Calculated properties

(010) Hg2 Te3 Zn1 surface (Imm2), d_slab = 6.7 Å by DFT-LDA -> electron affinity (EA) 4.1 eV
rock-salt PbTe (Fm-3m), (001) surface, 16.4 Å film by r2SCAN+rVV10 -> electron affinity (EA) 3.7 eV [experiment: PbTe (Fm-3m): electron affinity = 4.6 eV (photoemission)]
(010) Ge4 S1 Se1 Te2 surface (Cm), d_slab = 10.0 Å by GGA-PBEsol -> electron affinity (EA) 4.2 eV
Bi4 Ge1 Sn1 Te8 (C2/m), 2D sheet, thickness of 2 layers by r2SCAN+rVV10 -> electron affinity (EA) 4.3 eV